{"formula": "YSc3InN5", "sg": "I4mm", "xc": "HSE06+D3(BJ)-ATM", "computed widest gap near the Fermi level [eV]": 1.174, "computed gap between filled and empty levels [eV]": 1.174}
{"formula": "InAlN2", "sg": "I-42d", "case": "neutral Al-on-In antisite, 32-atom cell", "observed": "Al0.5In0.5N (alloy, wurtzite, P63mc): optical gap = 2.56 eV (film, sputtered on sapphire, degenerate n-type 10^20-10^21 cm-3, Burstein-Moss shifted)", "xc": "PBE+D3(BJ)", "computed widest gap near the Fermi level [eV]": 1.634, "computed gap between filled and empty levels [eV]": 1.634}
{"formula": "corundum-type indium oxide", "sg": "R-3c, No. 167", "case": "cerium at the indium position, 25% Ce-doped", "observed": "undoped In2O3 (corundum (α), R-3c): optical gap = 3.7 eV", "xc": "PBEsol+U", "computed widest gap near the Fermi level [eV]": 1.639, "computed gap between filled and empty levels [eV]": 0.000}
{"formula": "trigonal Mo2SSe2Te", "sg": "P3m1, No. 156", "case": "neutral sulfur antisite on the tellurium site, 24-atom simulation cell", "xc": "DFT-LDA", "computed widest gap near the Fermi level [eV]": 0.497, "computed gap between filled and empty levels [eV]": 0.497}
{"formula": "2H-tungsten diselenide", "sg": "P63/mmc, No. 194", "case": "arsenic at the selenium position, +4.5% biaxial strain in the (0001) plane, 1/16 doping", "observed": "undoped WSe2 (layer-type, P63/mmc): band gap = 1.2 eV", "xc": "DFT-LDA", "computed widest gap near the Fermi level [eV]": 0.220, "computed gap between filled and empty levels [eV]": 0.000}
{"formula": "tetragonal CdZnC4N4S4", "sg": "I-4, No. 82", "case": "neutral nitrogen antisite on the sulfur site, 28-atom simulation cell", "xc": "DFT (PBEsol)", "computed widest gap near the Fermi level [eV]": 3.018, "computed gap between filled and empty levels [eV]": 0.290}
{"formula": "rhombohedral Li5NCl2", "sg": "R-3m, No. 166", "case": "silicon at the nitrogen position, site fraction 1/4", "xc": "PBE0", "remark": "doubtful", "computed widest gap near the Fermi level [eV]": 0.716, "net spin moment of the cell [μB]": 1}
{"formula": "perovskite potassium magnesium fluoride", "sg": "Pm-3m, No. 221", "case": "antimony at the magnesium position, site fraction 1/8", "xc": "DFT (PBEsol)", "computed widest gap near the Fermi level [eV]": 4.687, "computed gap between filled and empty levels [eV]": 0.000}
{"formula": "trigonal WMoS3Se", "sg": "P3m1, No. 156", "xc": "HSE06 hybrid DFT", "computed widest gap near the Fermi level [eV]": 1.345, "computed gap between filled and empty levels [eV]": 1.345}
{"formula": "rhombohedral IGZO (InGaZnO4)", "sg": "R3m, No. 160", "case": "neutral gallium antisite on the indium site, 28-atom simulation cell", "observed": "undoped InGaZnO4 (phase not stated): band gap = 3.4 eV", "xc": "HSE06@PBE", "computed widest gap near the Fermi level [eV]": 3.020, "computed gap between filled and empty levels [eV]": 3.020}
{"formula": "Al4PAs3", "sg": "R3m", "case": "Sn substituting for Al (site 1 of 4), under +3% of biaxial strain in the (0001) plane ({111} on the underlying cubic axes), 1 in 16", "xc": "mBJ", "remark": "doubtful: the moment doesn't fit the electron count, so bands are partly filled on this k-mesh", "computed widest gap near the Fermi level [eV]": 0.928, "computed gap between filled and empty levels [eV]": 0.000}
{"formula": "GeSi5N8", "sg": "I-4", "xc": "HSE03", "computed widest gap near the Fermi level [eV]": 4.849, "computed gap between filled and empty levels [eV]": 4.849}
{"formula": "2H-aluminum phosphide", "observed": "AlP (zincblende, F-43m): band gap = 2.42 eV (300 K, indirect)", "xc": "rev-vdW-DF2", "computed widest gap near the Fermi level [eV]": 1.929, "computed gap between filled and empty levels [eV]": 1.929}
{"formula": "monoclinic GeTi3O8", "sg": "C2/m, No. 12", "case": "neutral germanium-site vacancy, 48-atom simulation cell", "xc": "GFN1-xTB (tight binding)", "computed widest gap near the Fermi level [eV]": 2.012, "computed gap between filled and empty levels [eV]": 0.000}
{"formula": "cubic Ba2ZrTiO6", "sg": "Fm-3m, No. 225", "case": "neutral zirconium-site vacancy, 40-atom simulation cell", "observed": "undoped Ba2ZrTiO6 (alloy, Pm-3m): band gap = 3.3 eV (diffuse reflectance)", "xc": "DFT (PBE)", "remark": "doubtful: the moment doesn't fit the electron count, so bands are partly filled on this k-mesh", "computed widest gap near the Fermi level [eV]": 2.123, "computed gap between filled and empty levels [eV]": 0.000}
{"formula": "polar orthorhombic hafnium oxide", "sg": "Pca21, No. 29", "case": "neutral oxygen-site vacancy (3-fold site), 24-atom simulation cell", "observed": "undoped HfO2 (monoclinic, P21/c): band gap = 5.8 eV", "xc": "HSEsol", "computed widest gap near the Fermi level [eV]": 3.336, "computed gap between filled and empty levels [eV]": 2.044}